Relaxed structures from a DFT study of interstitial W in SiC (F-43m)

They can include metastable forms and reference structures, such as a clean host or a free molecule. Learned potentials proposed many of the starting structures, and made any amorphous part.

A periodic cell (C36Si36W, charge +3, net moment 3 μB), relaxed in DD-RSH-CAM with forces of up to 0.22 eV/Å left:
73
Lattice="0 -4.3567 8.7134 8.7134 0 4.3567 -4.3567 8.7134 0" pbc="T T T"
C 1.109 1.093 1.082
C -1.088 3.25 1.103
Si 2.18 0.019 2.192
Si 0.015 2.171 2.174
Si -2.163 4.33 2.208
Si 2.161 4.322 2.175
Si 0.052 6.536 2.218
C 1.09 -1.071 3.249
C -1.067 1.061 3.236
C 3.271 1.085 3.266
C 1.093 3.245 3.262
C -1.081 5.449 3.265
C 3.214 5.41 3.294
C 1.11 7.635 3.284
Si 0.005 -0.005 4.348
Si 2.202 2.178 4.338
Si 0.053 4.383 4.312
Si -2.166 6.58 4.316
Si 4.361 0.005 4.356
Si 8.633 0.087 4.415
Si 6.521 2.171 4.379
Si 4.356 4.353 4.359
Si 2.17 6.546 4.373
C 3.28 -1.093 5.434
C 1.123 1.062 5.418
C -1.049 3.293 5.374
C 3.264 3.268 5.435
C 1.095 5.443 5.445
C -3.293 5.516 5.387
C 3.275 7.617 5.446
C 5.443 1.083 5.453
C 5.429 5.405 5.503
Si -2.1 4.666 6.438
Si -0.005 -2.166 6.538
Si 4.392 -2.153 6.514
Si 2.197 -0.025 6.526
Si 6.528 -0.012 6.523
Si 0.199 2.166 6.532
Si 4.336 2.169 6.513
Si 2.201 4.371 6.52
Si 4.353 6.547 6.555
W -2.279 2.266 6.672
C 1.107 -1.109 7.616
C 5.462 -1.093 7.612
C 3.257 1.085 7.614
C 1.11 3.292 7.623
C 5.413 3.271 7.605
C -3.383 3.423 7.619
C 3.269 5.447 7.616
C -1.043 5.505 7.64
C -0.993 0.992 7.662
Si 6.521 2.16 8.52
Si 2.188 -2.167 8.722
Si 6.527 -2.197 8.694
Si 4.324 -0.051 8.658
Si 2.159 2.166 8.69
Si 0.01 4.362 8.708
Si 4.346 4.366 8.7
Si 0.06 -0.066 8.758
Si -2.014 2.028 9.036
C 5.408 1.034 9.727
C 5.435 -3.258 9.794
C 3.265 -1.09 9.805
C 7.632 -1.112 9.774
C 1.102 1.084 9.81
C 3.198 3.303 9.762
C -1.034 3.292 9.862
Si 4.053 2.09 10.787
Si 4.336 -2.196 10.883
Si 6.531 -0.204 10.903
Si 2.146 4.385 10.894
C 7.601 -3.24 11.971
C 5.415 -1.124 12.002

A periodic cell (C36Si36W, charge +1, net moment 1 μB), relaxed in HSE06 with forces of up to 0.30 eV/Å left:
73
Lattice="0 -4.3567 8.7134 8.7134 0 4.3567 -4.3567 8.7134 0" pbc="T T T"
Si -0.084 0.151 0.077
C 1.107 1.129 1.117
C -1.083 3.242 1.11
Si 2.188 0.018 2.179
Si 0.013 2.18 2.2
Si -2.164 4.314 2.219
Si 2.156 4.31 2.18
Si 0.06 6.53 2.22
C 1.097 -1.067 3.236
C -1.071 1.069 3.251
C 3.274 1.086 3.268
C 1.087 3.247 3.28
C -1.073 5.442 3.268
C 3.206 5.389 3.283
C 1.122 7.63 3.291
Si 0.007 -0.006 4.345
Si 0.03 4.36 4.342
Si -2.164 6.579 4.306
Si 4.368 0.008 4.356
Si 2.195 2.173 4.351
Si 6.512 2.19 4.372
Si 4.365 4.361 4.355
Si 2.193 6.541 4.364
C 3.284 -1.091 5.425
C 1.109 1.065 5.422
C -1.06 3.264 5.402
C 3.27 3.265 5.441
C 1.098 5.442 5.436
C -3.28 5.533 5.375
C 3.29 7.628 5.439
C 5.449 1.085 5.455
C 5.444 5.383 5.518
Si -2.095 4.656 6.446
Si -0.004 -2.161 6.529
Si 4.402 -2.148 6.509
Si 2.185 -0.026 6.521
Si 6.54 -0.007 6.532
Si 0.105 2.159 6.525
Si 4.342 2.165 6.527
Si 2.19 4.36 6.524
Si 4.367 6.54 6.54
W -2.447 2.347 6.815
C 1.116 -1.124 7.622
C 5.466 -1.098 7.601
C -0.974 0.959 7.634
C 3.249 1.073 7.604
C 1.084 3.272 7.606
C 5.425 3.25 7.631
C -3.321 3.7 7.649
C 3.275 5.442 7.612
C -1.015 5.524 7.628
Si 6.523 2.151 8.607
Si 2.201 -2.175 8.723
Si 6.535 -2.192 8.692
Si 0.045 -0.064 8.737
Si 4.336 -0.052 8.661
Si 2.141 2.161 8.675
Si 0.007 4.355 8.702
Si 4.358 4.356 8.712
Si -1.953 1.974 9.018
C 5.432 0.965 9.693
C 3.187 3.286 9.741
C 5.446 -3.265 9.792
C 3.265 -1.1 9.804
C 7.636 -1.108 9.771
C 1.104 1.068 9.809
C -1.013 3.282 9.877
Si 4.058 1.986 10.683
Si 4.345 -2.196 10.883
Si 6.53 -0.154 10.888
Si 2.163 4.373 10.893
C 7.581 -3.214 11.972
C 5.416 -1.115 11.993

A periodic cell (C36Si36W, charge +1, net moment 1 μB), relaxed in DD-RSH-CAM with forces of up to 0.29 eV/Å left:
73
Lattice="0 -4.3567 8.7134 8.7134 0 4.3567 -4.3567 8.7134 0" pbc="T T T"
Si -0.085 0.15 0.079
C 1.107 1.128 1.116
C -1.082 3.243 1.109
Si 2.188 0.019 2.18
Si 0.013 2.18 2.199
Si -2.164 4.316 2.218
Si 2.156 4.311 2.18
Si 0.06 6.531 2.22
C 1.097 -1.067 3.237
C -1.07 1.069 3.25
C 3.274 1.086 3.268
C 1.088 3.247 3.279
C -1.074 5.443 3.268
C 3.207 5.391 3.283
C 1.122 7.63 3.291
Si 0.007 -0.005 4.345
Si 0.031 4.36 4.341
Si -2.165 6.579 4.308
Si 4.368 0.008 4.356
Si 2.194 2.173 4.351
Si 6.512 2.189 4.372
Si 4.365 4.361 4.355
Si 2.192 6.541 4.364
C 3.284 -1.091 5.426
C 1.109 1.064 5.422
C -1.057 3.263 5.399
C 3.27 3.266 5.44
C 1.098 5.442 5.436
C -3.28 5.531 5.377
C 3.289 7.628 5.441
C 5.449 1.085 5.455
C 5.443 5.384 5.517
Si -2.094 4.653 6.446
Si -0.003 -2.161 6.53
Si 4.401 -2.149 6.51
Si 2.185 -0.025 6.521
Si 6.538 -0.007 6.533
Si 0.106 2.161 6.523
Si 4.342 2.166 6.526
Si 2.191 4.361 6.524
Si 4.367 6.541 6.541
W -2.443 2.345 6.81
C 1.116 -1.123 7.623
C 5.465 -1.098 7.602
C -0.973 0.96 7.634
C 3.249 1.074 7.604
C 1.084 3.272 7.606
C 5.425 3.251 7.63
C 3.275 5.442 7.613
C -1.017 5.523 7.628
C -3.326 3.685 7.654
Si 6.524 2.152 8.605
Si 2.2 -2.175 8.722
Si 6.534 -2.193 8.692
Si 0.045 -0.062 8.737
Si 4.336 -0.051 8.662
Si 2.141 2.162 8.674
Si 0.007 4.356 8.702
Si 4.358 4.356 8.712
Si -1.952 1.976 9.019
C 5.433 0.966 9.693
C 3.186 3.287 9.741
C 5.446 -3.265 9.792
C 3.264 -1.1 9.804
C 7.636 -1.109 9.771
C 1.104 1.069 9.809
C -1.013 3.284 9.878
Si 4.057 1.988 10.682
Si 4.344 -2.195 10.883
Si 6.53 -0.156 10.888
Si 2.162 4.374 10.893
C 7.582 -3.215 11.972
C 5.416 -1.115 11.993

A periodic cell (C36Si36W, charge +3, atomic moments summing to 0.8 μB), relaxed in r2SCAN with forces of up to 0.18 eV/Å left:
73
Lattice="0 -4.3567 8.7134 8.7134 0 4.3567 -4.3567 8.7134 0" pbc="T T T"
C 1.107 1.068 1.071
C -1.095 3.268 1.055
Si 2.223 -0.012 2.125
Si 0.037 2.201 2.108
Si -2.169 4.384 2.111
Si 0.02 6.527 2.152
C -1.094 1.079 3.083
C 1.229 -1.236 3.15
C 3.266 1.062 3.243
C 1.097 3.241 3.248
C -1.046 5.393 3.227
C 3.255 5.44 3.251
C 1.087 7.617 3.252
Si 4.354 -0.016 4.333
Si 2.203 2.169 4.305
Si 0.038 4.351 4.315
Si 4.329 4.356 4.342
Si -2.077 6.437 4.337
Si 2.17 6.527 4.334
Si 6.538 2.148 4.361
Si 4.353 8.71 4.358
Si 0.445 -0.451 4.493
W -1.078 1.091 5.013
C 3.282 -1.116 5.433
C 1.148 1.05 5.444
C 5.426 1.084 5.426
C -1.103 3.305 5.446
C 3.241 3.264 5.412
C -3.264 5.441 5.43
C 1.088 5.439 5.426
C 5.447 5.441 5.385
C 3.267 7.609 5.425
Si 6.491 -0.043 6.471
Si 4.315 2.172 6.48
Si 2.19 4.378 6.499
Si 0.008 6.519 6.527
Si 4.355 6.505 6.473
Si 0.026 -2.211 6.579
Si 2.223 -0.046 6.567
Si -2.197 4.38 6.574
Si 0.099 2.251 6.67
C 5.311 3.403 7.5
C 1.104 -1.105 7.633
C 5.436 -1.082 7.617
C -1.08 1.088 7.603
C 3.275 1.096 7.613
C -3.274 3.274 7.624
C 1.15 3.315 7.649
C -1.08 5.444 7.619
C 3.237 5.495 7.589
Si 2.197 -2.189 8.714
Si 6.504 -2.18 8.684
Si 0.023 -0.009 8.707
Si 4.336 -0.008 8.688
Si -2.184 2.196 8.695
Si 2.204 2.174 8.724
Si 0.009 4.376 8.715
Si 4.267 4.446 8.694
Si 6.101 2.62 8.84
C 5.449 -3.261 9.796
C 3.277 -1.09 9.794
C 7.647 -1.137 9.809
C 1.101 1.084 9.782
C 5.401 1.12 9.802
C -1.062 3.253 9.763
C 3.264 3.288 9.796
Si 4.338 -2.203 10.868
Si 2.184 -0.005 10.873
Si 4.318 2.212 10.926
Si 2.167 4.361 10.891
Si 6.453 -0.08 11.028
C 7.623 -3.28 11.979
C 5.397 -1.145 12.004
